Calculated properties

Q: What does PBEsol give for Al2AuZr (P4/mmm, #123)?
A: The stiffness matrix element C13 is 86.82 GPa, the stiffness matrix element C33 is 194.3 GPa, the stiffness matrix element C44 is 77.63 GPa, the isotropic Poisson ratio (VRH) is 0.275, the polycrystalline longitudinal sound velocity is 5.157 km/s and the polycrystalline transverse sound velocity is 2.874 km/s.

Q: What does SOGGA11 give for Al3Ag2Ta (P4mm, #99) (remark: doubtful: the cell is unstable against strain in DFT)?
A: The stiffness matrix element C11 is 183.5 GPa, the stiffness matrix element C12 is 56.91 GPa, the stiffness matrix element C13 is 51.27 GPa, the stiffness matrix element C33 is 122.5 GPa and the stiffness matrix element C44 is -45.08 GPa.

Experimentally, BiCdO2Cl (P21/m) has a volume of 18.65 Å³/atom (293 K, diffraction).
Task: estimate the r2SCAN result for BiCdO2Cl (P2_1/m, #11).
Answer: volume per atom 19 Å3/atom

As measured, Pd3Fe (Pm-3m) has an ordered moment of 2.86 μB (Cu3Au type, for Fe).
Task: estimate the HSE06 result for L12 Pd3Fe (Pm-3m, #221).
Answer: N(E) within ~0.2 eV of E_F 0.328 states/eV per atom, spin polarisation of the electronic states near the Fermi level -51.91 % and largest atomic spin magnetic moment 3.851 μB